Simulation summary

ordered chalcopyrite ZnSnP2, on the r2SCAN structure
functional: r²SCAN with independent particles and r²SCAN's gap
electronic part of the relative permittivity (ε_el): 10.8
measured: electronic permittivity 8.08 (chalcopyrite, 300 K)

ErPt3 (space group Pm-3m)
functional: SCAN
volume per atom: 16 A^3/atom
measured: volume 16.63 Å³/atom (diffraction)